{"formula": "Ba1 Mg1 O6 Sr1 Te1", "sg": "No. 8", "xc": "r2SCAN", "remark": "doubtful; without LO-TO splitting", "highest-frequency Γ mode without LO–TO splitting [cm⁻¹]": 753}
{"formula": "Al1 Cu1 O2", "sg": "No. 33", "xc": "PBEsol", "remark": "without LO-TO splitting", "highest-frequency Γ mode without LO–TO splitting [cm⁻¹]": 798, "experiment": "Al1 Cu1 O2 (rhombohedral delafossite, R-3m): highest zone-centre phonon 767.2 cm⁻¹ (Raman spectroscopy)"}